crystal	space group	case	theory	remark	result	measured
GaInPSb	R3m	-	optB88-vdW	-	bulk modulus 51 GPa	-
WNb$_{3}$O$_{8}$	Cmmm	biaxially strained by +0.75% in the (100) plane	r²SCAN	-	lattice constant a 6.971 Å; lattice constant b 7.078 Å; lattice constant c 5.734 Å; density 6.932 g/cm³; mean distance to the nearest neighbour 2.004 Å; shortest distance from O to its first shell of neighbours 1.921 Å	-
W$_{2}$S$_{3}$Te	Pmc2$_{1}$	-1.2% axial strain in the [100] direction	PET-OMat-S+D3(BJ) (machine-learned potential)	-	energy relative to the unstrained cell 1.714 meV/atom; uniaxial stress, positive in tension -2.343 GPa	-
SnNiCuPd	F$\bar{4}$3m	-	PET-OMat-S (machine-learned potential)	-	volume 14.8 Å³ per atom	-
NbReS2Te2	Pm	-	PET-MAD-S 1.6 (machine-learned potential)	doubtful: it includes the strain energy of another functional's geometry	energy of formation -0.50 eV per atom	-
Ge$_{3}$Zr$_{2}$HfO$_{9}$	P$\bar{3}$m1	-	PW91	-	hole mass (harmonic mean over directions) 1.836 m_e	-
B20 CoGe	-	-	GGA-PBE	-	lattice constant a 4.636 Å; density 8.772 g/cm³; mean distance to the nearest neighbour 2.382 Å	a = 4.631 Å (cubic B20 (FeSi type), powder, earlier published value); CoGe (Ni3Sn4 type, C2/m): density = 8.24 g/cm³ (pycnometric)
TiSiO$_{4}$	Cmmm	biaxially strained by +1.6% in the (001) plane	rigid-ion Morse (force field)	-	energy relative to the unstrained cell 6.204 meV/atom; mean in-plane stress, positive in tension 6.354 GPa	-
NbHfN$_{2}$	P4/mmm	-	GGA-PBEsol	doubtful	mean Fermi velocity 8.380 10⁵ m/s	-
Ga3RuC4	Immm	-	GGA-PBEsol	-	density 6.564 g/cm³; mean distance to the nearest neighbour 1.810 Å; lattice constant a 3.064 Å; lattice constant b 4.103 Å; lattice constant c 14.42 Å; mean distance from the Ga site to its first shell of neighbours 2.400 Å	-
L12 Au$_{3}$Ni	-	-	GGA-PBEsol	-	lattice constant a 3.970 Å; density 17.24 g/cm³; mean distance to the nearest neighbour 2.807 Å	-
Sn$_{2}$CSiO$_{8}$	Cmmm	-	MACE-MPA-0 (machine-learned potential)	-	bulk modulus 96 GPa	-